* Al$_{10}$C$_{10}$Ca$_{4}$Mg (C2/m, monoclinic), wavelength: 405, thickness: 400, diameter: 20, bias: 0.8, gap: HSE06, bands: semilocal, shift: 0.094: a photodiode's simulation (drift-diffusion from r²SCAN and HSE06, with an input set by hand) (remark: with an input set by hand) photodiode 3 dB bandwidth 18.64 GHz, quantum efficiency η at λ = 405 nm 82 %, bandwidth × quantum efficiency 15.25 GHz, saturation photocurrent per unit area 7058.5 A/cm²
* CaTaB4 (P6/mmm): the Boltzmann equation for a metal (on r²SCAN's electron-phonon coupling, with PBEsol's spin-orbit correction) r2SCAN electron mean free path at 300 K, including any spin-orbit correction 8.1 nm, ρ$_{ph}$(300 K) 18.91 μΩ·cm, electrical resistivity of a square nanowire 8 nm wide at 300 K (r2SCAN, with any SOC correction) 27.4 μΩ·cm, Drude relaxation time at 300 K (r2SCAN, with any spin-orbit correction) 12.6 fs, ρ$_{max}$/ρ$_{min}$ over directions (r2SCAN, SOC-corrected where applicable) 2.22, phonon-limited resistivity at 300 K along the most conductive direction (r2SCAN, with any spin-orbit correction) 15.45 μΩ·cm
* AgInS$_{2}$ (silver indium sulfide) (Pna2$_{1}$, orthorhombic): r2SCAN meta-GGA bulk elastic modulus 58 GPa; vs experimental value: AgInS2 (chalcopyrite, I-42d): bulk modulus 54.1 GPa
* LiMoN$_{2}$ (P6$_{3}$/mmc, hexagonal): r2SCAN meta-GGA ΔE$_{f}$ -0.7 eV atom⁻¹; vs experimental value: LiMoN2 (R3): formation enthalpy -390 kJ/mol (high-temperature calorimetry)
* SnO (tin monoxide) (P$\bar{4}$3n, cubic): r²SCAN+rVV10 total magnetic moment per atom 0.0 μB per atom
* O$_{6}$PbRb$_{2}$U (Fm$\bar{3}$m, cubic), (110) slab: r2SCAN meta-GGA surface energy σ 0.8 J m⁻²
* Ca$_{4}$Te$_{3}$Zn$_{2}$ (P$\bar{3}$m1, trigonal): r2SCAN meta-GGA rms Fermi velocity 4.00 10⁵ m/s, unscreened plasma frequency along a 2.68 eV, plasma energy along the b direction 2.68 eV, intraband plasma frequency for c-axis polarisation 0.73 eV
* Ac$_{3}$Be$_{4}$NdO$_{10}$ (P1, triclinic): HSE06 hybrid DFT (remark: 4f levels left out) calculated minimum direct band gap 5.79 eV, calculated electronic band gap E$_{g}$ with SOC included 5.70 eV